Calculated properties

alpha-quartz SiO2 [P3221] by r2SCAN+D3(BJ)-ATM => mean electronic relative permittivity 2.405, long-wavelength refractive index (mean over directions) 1.551, birefringence (extraordinary less ordinary index) 0.009 [lab value: electronic permittivity 2.4 (α-quartz), refractive index 1.55 (quartz, visible range), size of the birefringence 0.009 (quartz, amethyst quartz)]
ZnGaAsO [Pca21] by AK13 => mean electronic relative permittivity 7.525, long-wavelength refractive index (mean over directions) 2.743
Mg<sub>2</sub>HfO<sub>4</sub> [C2/m, #12], -1.5% biaxial strain in the (100) plane by r2SCAN+D3(BJ) => mean electronic relative permittivity 3.201, long-wavelength refractive index (mean over directions) 1.789
RbCdCl<sub>3</sub> [P6<sub>3</sub>/mmc, #194] by r2SCAN meta-GGA => mean electronic relative permittivity 2.758, long-wavelength refractive index (mean over directions) 1.661, birefringence (extraordinary less ordinary index) 0.057 [lab value: RbCdCl3 (Pnma): refractive index 1.696 (powder, at 589 nm, middle principal value, grain immersion in white light)]
BaCa<sub>2</sub>SeO<sub>6</sub> [R-3, #148], +2% biaxial strain in the (0001) plane, other dimensions held by r2SCAN+D4 => mean electronic relative permittivity 3.546, long-wavelength refractive index (mean over directions) 1.883, birefringence (extraordinary less ordinary index) -0.010
ordered Mg<sub>0.5</sub>Cd<sub>0.5</sub>SiSb<sub>1.5</sub>P<sub>0.5</sub> [P1, #1] by GGA-PBEsol (remark: doubtful) => mean electronic relative permittivity 14.34, long-wavelength refractive index (mean over directions) 3.787
CsVOBr<sub>4</sub> [C2, #5] by r2SCAN meta-GGA (remark: doubtful) => mean electronic relative permittivity 3.696, long-wavelength refractive index (mean over directions) 1.923
tetragonal scheelite LuNbO<sub>4</sub>, -0.5% biaxial strain in the (001) plane by r2SCAN+D3(BJ)-ATM => mean electronic relative permittivity 4.601, long-wavelength refractive index (mean over directions) 2.145, birefringence (extraordinary less ordinary index) -0.073
YAlO<sub>3</sub> [Imma, #74] by r2SCAN+D3(BJ)-ATM => mean electronic relative permittivity 3.936, long-wavelength refractive index (mean over directions) 1.984 [lab value: YAlO3 (Pnma): refractive index 1.938 (at 589 nm); YAlO3 (orthorhombic distorted perovskite (Pbnm), Pnma): electronic permittivity 3.7 (single crystal, along c, 300 K, spectroscopic ellipsometry)]
BaSrScNbO<sub>6</sub> [Cm, #8], +1% biaxial strain in the (001) plane by r2SCAN meta-GGA => mean electronic relative permittivity 4.632, long-wavelength refractive index (mean over directions) 2.152
Ba<sub>3</sub>La<sub>4</sub>O<sub>9</sub> [R3, #146] by GGA-PBEsol => mean electronic relative permittivity 4.342, long-wavelength refractive index (mean over directions) 2.084, birefringence (extraordinary less ordinary index) -0.016
PbTa<sub>2</sub>O<sub>6</sub> [P4/mmm, #123] by SOGGA => mean electronic relative permittivity 6.144, long-wavelength refractive index (mean over directions) 2.479, birefringence (extraordinary less ordinary index) -0.069